{"formula": "MgBi2S4", "sg": "Fd-3m, #227", "xc": "r2SCAN + spin-orbit coupling", "band gap Eg including spin-orbit coupling (r2SCAN) [eV]": 1.45}
{"formula": "RuScLaGe2", "sg": "I-4m2, #119", "xc": "r²SCAN", "⟨V_Bader⟩(La) [Å³]": 22.1, "⟨V_Bader⟩(Sc) [Å³]": 11.0, "⟨V_Bader⟩(Ru) [Å³]": 23.6, "⟨V_Bader⟩(Ge) [Å³]": 22.5}
{"formula": "ZrTa2Fe3", "sg": "P4/mmm", "xc": "r²SCAN", "mean atomic volume [A^3/atom]": 15.0}
{"formula": "Cd3MgCsAs3", "sg": "Pmm2, #25", "xc": "r2SCAN+rVV10", "hull distance [meV atom⁻¹]": 1, "cohesive energy [eV/atom]": 2.45, "theoretical density [g/cm^3]": 5.52}
{"formula": "Cu3Cs5I2Cl6", "sg": "Cmcm, #63", "xc": "HSE06", "calculated energy gap [eV]": 3.82, "lab value": "optical gap 3.74 eV (orthorhombic, 1D chain structure, single crystal, optical measurement)"}
{"formula": "C2H3CuN4", "sg": "P2_1/c, #14", "xc": "r2SCAN+rVV10", "bulk modulus K [GPa]": 37}
{"formula": "Mn2TaPaH6", "sg": "R-3m, #166", "xc": "r²SCAN", "P(EF) [%]": 100}
{"formula": "Nb3UO10", "sg": "Fddd, #70", "xc": "r2SCAN+U", "effective mass of electrons along the crystallographic c axis [mₑ]": 0.82, "electron mass parallel to the b-axis [mₑ]": 1.4, "electron effective mass along the a axis [mₑ]": 1.9}